Crystal; Space group; Case; Functional; Remark; Atomic volume [Å³ per atom]; measured
CaCoGe; P4/nmm; -; HSE12s; -; 18.9; -
orthorhombic C6H13ClN2; Cmc2_1, #36; P = 1 GPa; r2SCAN+D3(BJ); -; 7.5; C6H13ClN2 (Cmc21) at ambient pressure: volume = 8.63 Å³/atom (295 K, diffraction)
tetragonal PdNi2In; P4/mmm, #123; -; CHGNet 0.3.0 (machine-learned potential); -; 14.4; -
monoclinic KFeSe2; C2/c, #15; biaxial ε_∥ = +0.75%, (001) plane; r2SCAN meta-GGA; -; 28.4; -
monoclinic ordered GaP0.6As0.4; C2, #5; -; r2SCAN meta-GGA; -; 21.2; -
orthorhombic TiWO5; Pmc2_1, #26; under uniaxial strain of +0.75% in the [100] direction; PET-OMAD-S (machine-learned potential); -; 15.9; -
TaAg2Cu; P4/mmm; -; r2SCAN meta-GGA; -; 15.9; -
Mg3SnSi2O8; C2/m; -1% biaxial strain in the (100) plane; GGA-PBEsol; -; 11.9; -
orthorhombic Mn2CuAl5; Amm2, #38; -; GGA-PBEsol; -; 13.5; -
rhombohedral CrTi2HfN4; R3m, #160; P = 4 GPa; GGA-PBEsol; -; 9.5; -
hexagonal ScNiGa; P-62m, #189; -; PET-OMat-S (machine-learned potential); -; 15.6; -
rhombohedral NbCr4Mo2; R-3m, #166; -; GGA-PBEsol; -; 13.3; -
orthorhombic CaZnO2; Pmmn, #59; biaxial ε_∥ = -1.2%, (001) plane; GGA-PBEsol; -; 11.4; -
monoclinic MgWSe4; P2/c, #13; -; GGA-PBEsol; -; 23.1; -
CaHfO3; P63/mmc; -; SevenNet-0 (machine-learned potential); -; 14.4; -
cubic Ti6NiIn; Pm-3, #200; P = 1.5 GPa; HISS; -; 16.0; -
rhombohedral Be2HgZn2Se5; R3m, #160; -; r2SCAN meta-GGA; -; 21.7; -
trigonal Ru5RhPt2; P3m1, #156; under uniaxial strain of +1.5% in the [11-20] direction; GGA-PBEsol; -; 13.9; -
HgBe4SSe4; R3m; -; PET-OMat-S (machine-learned potential); -; 18.9; -
tetragonal Na2ZnGeTe4; I-4, #82; -; r2SCAN meta-GGA; -; 33.6; -
tetragonal TaPt6Sn; P4/mmm, #123; -; r2SCAN meta-GGA; -; 16.0; -
Pb4Hf3O10; I4/mmm; -; MACE-MPA-0 (machine-learned potential); -; 15.0; -
hexagonal CsScS2; P6_3/mmc, #194; -; DFT-LDA; -; 23.9; -
orthorhombic Hg3Ag; Pmm2, #25; -; SevenNet-l3i5 (machine-learned potential); doubtful: it relaxed to a cell whose proportions differ from the given one's by over 8%; 24.2; -